When KAg2AsO4 in I-42m is calculated with r²SCAN, the formation energy per atom is -1.17 eV/atom.
We ran GGA-PBEsol on Ti4ZrN5 in R-3m (at 6 GPa) and found that its volume per atom is 9.6 Å^3/atom.
We ran HSE06@PBE on a free-standing 2D crystal of ZnBi2Te4 (+2.4% in-plane biaxial strain) and found that its calculated minimum direct band gap is 1.390 eV.
When ZrSiO4 in F-43m is calculated with HSE06@PBE, the calculated minimum direct band gap is 6.453 eV.
When Ga4NP3 in P-4m2 is calculated with GGA-PBE, the orientationally averaged effective hole mass (harmonic average) is 0.171 m₀.
We ran r²SCAN on PtRu3SiGe3 in Pm (remark: doubtful: it includes the strain energy of another functional's geometry) and found that its formation energy per atom is -0.39 eV/atom.
We ran PET-OMAD-S (machine-learned potential) on TiHfCN in Cm and found that its lowest zone-centre optic mode frequency (negative when imaginary) is 124.4 cm^-1.
We ran GGA-PBE on TaNbN2 in Imm2 (remark: doubtful: it includes the strain energy of another functional's geometry) and found that its formation energy per atom is -1.12 eV/atom.
We ran GGA-PBE on MoRh in P4/mmm and found that its density of states N(E) averaged over approximately E_F ± 0.2 eV is 0.514 states/eV per atom and its average electron speed at the Fermi level is 7.311 10⁵ m/s.
When a free-standing 2D crystal of WSSe (+3% in-plane uniaxial strain perpendicular to the shortest lattice vector) is calculated with GFN1-xTB (tight binding) (remark: without LO-TO splitting), the ω_max(Γ) is 406 cm^-1.
We ran GGA-PBEsol on TiCo in Pm-3m and found that its density of states N(E) averaged over approximately E_F ± 0.2 eV is 1.066 states/eV per atom, its average electron speed at the Fermi level is 3.224 10⁵ m/s, its elastic stiffness coefficient c11 is 228.0 GPa, its elastic stiffness coefficient c12 is 150.8 GPa, its elastic stiffness coefficient c44 is 64.73 GPa and its maximum local spin moment is 0.750 Bohr magnetons. Experimentally, it has a C11 of 203 GPa (rectangular parallelepiped resonance), a C12 of 129 GPa (rectangular parallelepiped resonance) and a C44 of 68 GPa (rectangular parallelepiped resonance).
We ran MACE-MPA-0 (machine-learned potential) on beta′-AgZn in Pm-3m (+2.25% uniaxial strain along [110], other dimensions held) and found that its strain energy is 3.218 meV/atom and its axial stress under uniaxial loading (tensile positive) is 2.740 GPa.
We ran LDA on NbWTi2O8 in Pm (ε_biax = -0.5% in the (001) plane) and found that its density of states N(E) averaged over approximately E_F ± 0.4 eV is 0.407 states/eV per atom, its strain energy is 0.444 meV/atom and its mean in-plane stress (negative in compression) is -1.385 GPa.
When InAlSb2 in P-4m2 is calculated with GGA-PBE, the m_e* is 0.05 m₀.
When SnSSe in R3m is calculated with rev-vdW-DF2 (remark: doubtful: it relaxed to a cell whose proportions differ from the given one's by over 8%), the density of states N(E) averaged over approximately E_F ± 0.2 eV is 0.354 states/eV per atom and the average electron speed at the Fermi level is 5.028 10⁵ m/s.
When WN in Fm-3m is calculated with r²SCAN (remark: doubtful: it includes the strain energy of another functional's geometry), the energy relative to the WC-type phase is 455.7 meV/atom.